According to r²SCAN+D4, GeH₂Br₂ (C2/c) has a mean atomic volume of 25 Å3/atom.
At the r²SCAN+rVV10 level, La₂AuP₂O (C2/m) shows a mean atomic volume of 21 Å3/atom.
At the r²SCAN+D4 level, HgI2 (Pa-3) shows a mean atomic volume of 45 Å3/atom. Measurements on HgI2 (P42/nmc) find a volume of 39.67 Å³/atom (200 K, diffraction).
At the DFT-r2SCAN level, CsFeZrTe₃ (Cmcm) shows a mean atomic volume of 33 Å3/atom.